{"formula": "rock-salt CaTe", "sg": "Fm-3m", "case": "-1.2% biaxial strain in the (001) plane", "expt.": "unstrained CaTe (Fm-3m): volume = 31.93 Å³/atom (diffraction)", "xc": "DFT (PBEsol)", "mean atomic volume [A^3/atom]": 31}
{"formula": "MnMgC2O6", "sg": "R-3", "xc": "DFT (PBEsol)", "mean atomic volume [A^3/atom]": 10}
{"formula": "NbAlBa₂O₆", "sg": "Fm-3m", "xc": "DFT (PBEsol)", "formation energy from the elements [eV per atom]": -3.1}
{"formula": "SnSe2", "sg": "P21", "expt.": "SnSe2 (P-3m1): band gap = 1.23 eV (piezoreflectance and absorption)", "xc": "DFT (LDA)", "computed Eg [eV]": 0.8}
{"formula": "In₃CuSb₂S₂", "sg": "P-4m2", "xc": "hybrid DFT (HSE06)", "frequency of the lowest Γ-point optical mode (negative values denote imaginary frequencies) [cm⁻¹]": 35.01}
{"formula": "Al₂ZnCa", "sg": "R-3m", "xc": "DFT (r2SCAN)", "ρλ perpendicular to the c-axis [10⁻¹⁶ Ω m²]": 15.57, "(ρλ)_c [10⁻¹⁶ Ω m²]": 16.20}
{"formula": "CaZn7O8", "sg": "P3m1", "xc": "DFT (r2SCAN)", "mean atomic volume [A^3/atom]": 12}
{"formula": "AlCu₂La", "sg": "R-3m", "xc": "LAK", "formation energy from the elements [eV per atom]": -0.4}